DFT results

According to r²SCAN+D4, RbKBaSrI$_{6}$ [R3] has a computed E$_{g}$ of 4.70 eV.

According to LC-ωPBE, NaAu [Fm$\bar{3}$m] has a computed E$_{g}$ of 4.49 eV.

According to HISS, YAg$_{2}$In [I4/mmm] has a computed E$_{g}$ of 0.00 eV.

At the GGA-PBEsol level, PdPtAg$_{10}$ [C2/m] shows a computed E$_{g}$ of 0.00 eV.

At the HSE level, Ti$_{3}$Mo$_{4}$ [R3m] shows a computed E$_{g}$ of 0.00 eV.

At the HSE level, NbMoPd [P4/nmm] shows a computed E$_{g}$ of 0.00 eV.

According to WC, Mn$_{3}$B$_{4}$ [Immm] has a computed E$_{g}$ of 0.00 eV. Experiment gives Mn3B4 (Immm) a band gap of 0 eV (metallic, no gap).

According to evGW0@r²SCAN, Rb$_{5}$AgSOTe [P4mm] has a computed E$_{g}$ of 3.25 eV.

According to RS-DDH+SOC, CdI$_{2}$ [R$\bar{3}$m] has a computed E$_{g}$ of 3.13 eV. As measured, CdI2 (phase not stated) has a band gap of 3.1 eV (bulk).

According to HSE12, TiMo$_{2}$Nb$_{3}$C$_{3}$ [R3] has a computed E$_{g}$ of 0.00 eV.

At the SOGGA level, Zr$_{3}$NbV$_{4}$Ge$_{4}$ [I4mm] shows a computed E$_{g}$ of 0.00 eV.

At the HSEsol level, Eu2Co4AsP3 [Amm2] shows a computed E$_{g}$ of 0.00 eV.

According to HSE, MgScTa [P3m1] has a computed E$_{g}$ of 0.00 eV.

According to BEEF-vdW, Pd2Au2Sn [I4/mmm] (on the lattice of Pd2Au2Al) has a computed E$_{g}$ of 0.00 eV.

At the HSE level, scheelite-type LuVO4 [I41/a] (at 5 GPa) shows a computed E$_{g}$ of 4.35 eV. Measurements on LuVO4 (I41/amd) at ambient pressure find a band gap of 3.87 eV (luminescence excitation spectra).

According to GGA-PBEsol, WRuIrCo [Pmmm] has a computed E$_{g}$ of 0.00 eV.

At the LDA level, MgBeZnSe$_{3}$ [P3m1] (sheared by +3.6% between the [1$\bar{1}$00] and [0001] axes) shows a computed E$_{g}$ of 1.89 eV.

At the DD-r²SCANH level, TlHgInCl6 [P312] shows a computed E$_{g}$ of 5.21 eV.

According to AM05, ZrVAs$_{2}$ [P6$_{3}$mc] (using the ZrTiAs$_{2}$ cell parameters) has a computed E$_{g}$ of 0.00 eV.

At the TM level, Ba3Se2Te [P-3m1] (on the lattice of Pb3Se2Te) shows a computed E$_{g}$ of 1.12 eV.

According to LDA, AlBP2 [R3m] (+2% uniaxial strain along [0001], other dimensions held) has a computed E$_{g}$ of 0.21 eV.

At the HSE level, Sn$_{5}$Te [C2/m] shows a computed E$_{g}$ of 0.00 eV.

According to HISS, ordered HfIn$_{0.5}$Ga$_{0.5}$ [Amm2] has a computed E$_{g}$ of 0.00 eV.

According to r²SCAN+rVV10, ilmenite-type ZnGeO$_{3}$ [R$\bar{3}$] has a computed E$_{g}$ of 3.22 eV.

According to LDA (VWN), ordered In$_{0.5}$Ga$_{0.5}$Pd [Cmcm] has a computed E$_{g}$ of 0.00 eV.

At the LDA level, CuGeSbTe [R3m] (sheared by +3.6% between the [0001] and [11$\bar{2}$0] axes) shows a computed E$_{g}$ of 0.00 eV.

At the revM06 level, BiGaO$_{3}$ [Cm] ((001)-plane biaxial strain: -1%) shows a computed E$_{g}$ of 5.12 eV.

At the evGW0@r²SCAN level, antifluorite Mg$_{2}$C shows a computed E$_{g}$ of 1.49 eV.

At the HSE level, AlBN$_{2}$ [Pmc2$_{1}$] ((001)-plane biaxial strain: -0.5%) shows a computed E$_{g}$ of 5.56 eV.

At the HSE06+D3(BJ) level, BaO$_{4}$ [P2/m] (remark: doubtful) shows a computed E$_{g}$ of 1.51 eV.

According to r²SCAN+rVV10, Pb$_{3}$SnSe$_{3}$S [Cm] (remark: doubtful: the cells may differ in a second way, such as a distortion that only some of them made, so their differences needn't come from the stated change) has a computed E$_{g}$ of 0.26 eV.

At the rMGGAC level, BeHgZnS$_{3}$ [Imm2] ((100)-plane biaxial strain: +1.5%) shows a computed E$_{g}$ of 2.12 eV.